{"compound": "Mg4RhAu", "space_group": "I4/mcm", "method": "DFT-PBE", "density [g/cm³]": 5.55, "cohesive energy [eV/atom]": 2.89, "states at Fermi level [per eV per atom]": 0.38}
{"compound": "Li5Ti3O8", "space_group": "F222", "method": "r2SCAN+U", "volume [Å³ per atom]": 8.9}
{"compound": "Mn2CrTaO6", "space_group": "R3", "method": "PBE+U", "volume [Å³ per atom]": 11.7}
{"compound": "Au3Mo2F20", "space_group": "P4/m", "method": "r2SCAN+U", "largest atomic moment [μB]": 0.49, "magnetisation [T]": 0.00, "lead of parallel spins over the best other order [meV per magnetic atom]": -32.1}
{"compound": "CaCo5", "space_group": "P6/mmm", "method": "DFT (r2SCAN)", "largest atomic moment [μB]": 1.99, "magnetisation [T]": 1.22, "size of the spin polarisation at Fermi level [%]": 73, "lead of parallel spins over the best other order [meV per magnetic atom]": 148}
{"compound": "Ta2VS6", "space_group": "Cm", "method": "r2SCAN+rVV10", "energy of formation [eV per atom]": -1.17}
{"compound": "MoFeP", "space_group": "Pnma", "method": "DFT-PBE", "density [g/cm³]": 8.34, "energy above competing phases [meV/atom]": -138, "cohesive energy [eV/atom]": 5.51, "states at Fermi level [per eV per atom]": 0.93}
{"compound": "NaFe4As4", "space_group": "P4mm", "method": "DFT (r2SCAN)", "net moment [μB per atom]": 0.00}
{"compound": "alpha-dipotassium ditelluride", "method": "DFT-PBE", "density [g/cm³]": 3.15, "energy above competing phases [meV/atom]": -6, "cohesive energy [eV/atom]": 2.49}
{"compound": "V2CoB6", "space_group": "P6/mmm", "method": "DFT (r2SCAN)", "volume [Å³ per atom]": 7.5}
{"compound": "Ba10O", "space_group": "P-4", "method": "DFT (r2SCAN)", "net moment [μB per atom]": 0.16}
{"compound": "Rh2TaIn", "space_group": "Fm-3m", "method": "DFT (r2SCAN)", "volume [Å³ per atom]": 16.1}
{"compound": "Zn2PdO4", "space_group": "Imma", "method": "DFT (r2SCAN)", "volume [Å³ per atom]": 11.0}
{"compound": "HgBr2", "space_group": "Pa-3", "method": "r2SCAN+rVV10", "energy of formation [eV per atom]": -0.50, "measured": "HgBr2 (Cmc21): formation enthalpy -40.7 kcal/mol (298 K)"}
{"compound": "RuRh3ZnAl3", "space_group": "R-3m", "method": "DFT (r2SCAN)", "bulk modulus [GPa]": 213}
{"compound": "yttrium nickel borocarbide", "space_group": "I4/mmm", "method": "DFT (r2SCAN)", "bulk modulus [GPa]": 194, "measured": "bulk modulus 200 GPa (298 K, compression under pressure)"}
{"compound": "LiLaB2O5", "space_group": "C222_1", "method": "DD-r2SCANH with spin-orbit coupling", "excess of the least direct gap over the band gap by DD-r2SCANH [eV]": 0.22}
{"compound": "KZn4Sb3", "space_group": "P4/mmm", "method": "r2SCAN+rVV10", "net moment [μB per atom]": 0.00}
{"compound": "RbVF3", "space_group": "Pm-3m", "method": "DFT-PBE", "volume [Å³ per atom]": 15.1, "measured": "volume 14.63 Å³/atom (diffraction)"}
{"compound": "Na2GeWO6", "space_group": "R-3", "method": "DFT (r2SCAN)", "net moment [μB per atom]": 0.00}
{"compound": "LiMgF3", "space_group": "R3c", "method": "hybrid DFT (HSE06)", "computed band gap [eV]": 10.02}
{"compound": "NaAg2SI", "space_group": "Fmm2", "method": "r2SCAN+rVV10", "volume [Å³ per atom]": 23.9}
{"compound": "LiYGe", "space_group": "P-62m", "method": "DFT (r2SCAN)", "density [g/cm³]": 4.56, "energy above competing phases [meV/atom]": -88, "cohesive energy [eV/atom]": 4.01, "states at Fermi level [per eV per atom]": 0.04}
{"compound": "MnFeB2", "space_group": "Pmc2_1", "method": "DFT-PBE", "energy of formation [eV per atom]": -0.44}
{"compound": "B2SeS2", "space_group": "P2_1/m", "method": "r2SCAN+rVV10", "volume [Å³ per atom]": 22.2}
{"compound": "MnCoGe4", "space_group": "Aea2", "method": "DFT (r2SCAN)", "largest atomic moment [μB]": 3.35, "magnetisation [T]": 0.35, "size of the spin polarisation at Fermi level [%]": 52, "lead of parallel spins over the best other order [meV per magnetic atom]": 9}
{"compound": "Ac3SbSe3", "space_group": "R3c", "method": "HSEsol", "energy of formation [eV per atom]": -2.08}
{"compound": "CsHg3SbO6", "space_group": "R-3", "method": "r2SCAN+rVV10", "net moment [μB per atom]": 0.00}
{"compound": "LiMgAlF6", "space_group": "P312", "method": "DFT (r2SCAN)", "bulk modulus [GPa]": 104}
{"compound": "PdPtRh2Te4", "space_group": "P-3m1", "method": "r2SCAN+rVV10", "volume [Å³ per atom]": 20.7}
{"compound": "NaLiB2O4", "space_group": "P2_1/c", "method": "r2SCAN+rVV10", "shear modulus [GPa]": 35, "Young's modulus [GPa]": 89}
{"compound": "CrMn2FeP4", "space_group": "Cc", "method": "DFT (r2SCAN)", "density [g/cm³]": 5.80, "cohesive energy [eV/atom]": 4.02, "states at Fermi level [per eV per atom]": 0.266}